Computed values

crystal  symmetry  case  theory  E_form [eV/atom]  measured
Ge9As2Te9  Cm  -  DFT (PBEsol)  -0.1  -
CrCoO3  R32  -  DFT (PBE)  -1.5  -
GdTiC2  R-3m  -  DFT (PBE)  -0.2  -
TiTaSi  P4/nmm  -  r2SCAN meta-GGA  -0.6  -
Co2GdSi2  I4/mmm  -  r2SCAN meta-GGA  -0.7  -
YbLuGa4  Imm2  -  r2SCAN meta-GGA  -0.6  -
SbPO4  I41  -  r2SCAN+D4  -2.0  -
FeCuTl2O5  P-6m2  -  r2SCAN meta-GGA  -1.0  -
TiP2  Pnma  no spin  r2SCAN meta-GGA  -0.9  -
BiPbRbF6  I4mm  -  HSEsol  -2.5  -
β-YSF  -  -  r2SCAN meta-GGA  -3.3  -
ScMn2NaO4  Cmmm  -  r2SCAN+U  -2.6  -
Tc2W2NaK3O12  I-4m2  -  r2SCAN+rVV10  -2.2  -
Fe3F8·2H2O  C2/m  -  r2SCAN+U  -2.1  -
Ag2Y  I4/mmm  -  r2SCAN meta-GGA  -0.3  formation enthalpy = -79.8 kJ/mol (high-temperature direct synthesis calorimetry)
MnF2  P-3m1  -  r2SCAN+U  -2.9  MnF2 (P42/mnm): formation enthalpy = -803 kJ/mol (298 K)